Simulation summary

- Mn3Ga4 in R-3m, neutral Ga vacancy (11-fold site), 28-atom cell, Ga-rich: DFT (LDA) (remark: doubtful: it includes the strain energy of another functional's geometry) formation energy 2.15 eV
- chalcopyrite As2CdSi in I-42d, No. 122, Sb_Cd center, substitution level 1/8: DFT-HSE06 (remark: doubtful: it includes the strain energy of another functional's geometry) substitution energy 2.67 eV
- tetragonal intermetallic Hf5MoFe4 in P4/mmm, No. 123: DFT-PBEsol (remark: without LO-TO splitting) highest zone-center phonon frequency 245 cm-1
- SrRh4P3 in P4/mmm: r2SCAN-L density of states within about 0.4 eV of the Fermi level 0.389 states/eV per atom
- trigonal TaCrN (tantalum chromium nitride) in P31m, No. 157, (10-10) surface plane, 8.7 Å thick film: DFT-PBEsol density of states within about 0.2 eV of the Fermi level 0.732 states/eV per atom, spin polarisation near the Fermi level -2.96 %, largest spin moment on one atom 0.873 μB
- monoclinic W3MoS8 (tungsten molybdenum sulfide) in Pm, No. 6: TM calculated smallest direct gap 1.383 eV; vs measured: Mo0.25W0.75S2 (alloy, P63/mmc): optical gap 1.9 eV (1 layer, reflectance contrast at room temperature)
- orthorhombic intermetallic Mg3ZrAu2 in Pmc21, No. 26, Zr_Mg (q = 0) center (next to 5 Au, 4 Mg and 4 Zr), 24 atoms per supercell: DFT-r2SCAN density of states within about 0.4 eV of the Fermi level 0.542 states/eV per atom
- tetragonal intermetallic Mg2Y3 in P4/mmm, No. 123: DFT-r2SCAN lattice constant a 3.762 Å, lattice constant c 20.48 Å
- monoclinic intermetallic Co8Pt3 in C2/m, No. 12: MEAM (force field) (remark: without LO-TO splitting) highest zone-center phonon frequency 250 cm-1
- tetragonal FeOPdTe in P4/nmm, No. 129, (101) surface plane, 7.0 Å thick film: BEEF-vdW density of states within about 0.2 eV of the Fermi level 0.764 states/eV per atom, spin polarisation near the Fermi level -40.93 %, largest spin moment on one atom 3.308 μB
- Ga3AlP3Sb in Pmm2, neutral Al-on-Sb antisite, 32-atom cell: r2SCAN+D4 (remark: doubtful: the moment doesn't fit the electron count, so bands are partly filled on this k-mesh) calculated widest gap near the Fermi level 0.302 eV, calculated gap between filled and empty levels 0.000 eV
- monoclinic CsRbS4Sn2Sr in Cm, No. 8: DFT-PBEsol calculated band gap 0.82 eV